Computed values

Calculations on monoclinic InSe with r2SCAN+D3(BJ) (remark: without LO-TO splitting) yield a top optical phonon of 222 cm⁻¹. Measurements on InSe (gamma (layered), R3m) find a highest zone-centre phonon of 227 cm⁻¹ (Raman).
Calculations on Ti4Si3Ge (P2/m, monoclinic) with DFT-PBE yield a volume of 15.1 Å³ per atom.
With DFT-PBEsol, we obtain for MgCdSSe (Pmm2, orthorhombic) a volume of 25.3 Å³ per atom.
Calculations on the barium calcium zirconium oxide BaCaZr2O6 (P4/mmm, tetragonal) (initially P4/mmm, polymorph 1) with rigid-ion Morse (force field) yield a volume of 14.4 Å³ per atom.
With DFT-r2SCAN, we obtain for Cd2SSe (Cm, monoclinic) a shortest distance from S to its first shell of neighbours of 2.553 Å and a longest distance from S to its first shell of neighbours of 2.575 Å.
Calculations on the lithium iron cobalt oxide Li2FeCoO4 (C2/m, monoclinic) with DFT-HSE06 yield a largest spin moment on one atom of 4.024 μB.
With PBE+D3(BJ), we obtain for the hafnium oxide HfO2 (P-3m1, trigonal) (+3.6% shear deformation between [11-20] and [0001]) a static permittivity of 18.2. Measurements on HfO2 (phase not stated) find a static permittivity of 25 (gate dielectric).
With AM05, we obtain for Al5P4As (R3m, rhombohedral) a computed smallest direct gap of 2.298 eV.
With DFT-PBEsol, we obtain for GeSiC (P3m1, trigonal) a volume of 15.8 Å³ per atom.
With vdW-DF, we obtain for TaWSe3Te (P3m1, trigonal) a density of states within about 0.2 eV of the Fermi level of 0.470 states/eV per atom.
Calculations on NaOH (R3m) with GW (G₀W₀@PBEsol) yield a computed smallest direct gap of 6.391 eV.
Calculations on a sheet of WMoTe4 with rev-vdW-DF2 yield an ionization potential of 4.90 eV.
Calculations on nickeline (NiAs) (+2% (10-10) biaxial strain) with DFT-PBEsol yield a volume of 14.1 Å³ per atom. As measured, unstrained NiAs (P63/mmc) has a volume of 14.07 Å³/atom (diffraction).
With DFT-PBE, we obtain for cubic perovskite FeLaO3 (under 7.5 GPa pressure) a density of states within about 0.2 eV of the Fermi level of 0.494 states/eV per atom and a spin polarisation near the Fermi level of -64.85 %.
With PET-OMat-S (machine-learned potential), we obtain for the niobium phosphide NbP (I4_1md, tetragonal) a volume of 16.2 Å³ per atom.
Calculations on the iron ruthenium cobalt silicide FeRuCo6Si8 (R3, rhombohedral) with SevenNet-l3i5 (machine-learned potential) yield a lowest optical phonon at the zone centre (negative if imaginary) of 126.0 cm⁻¹.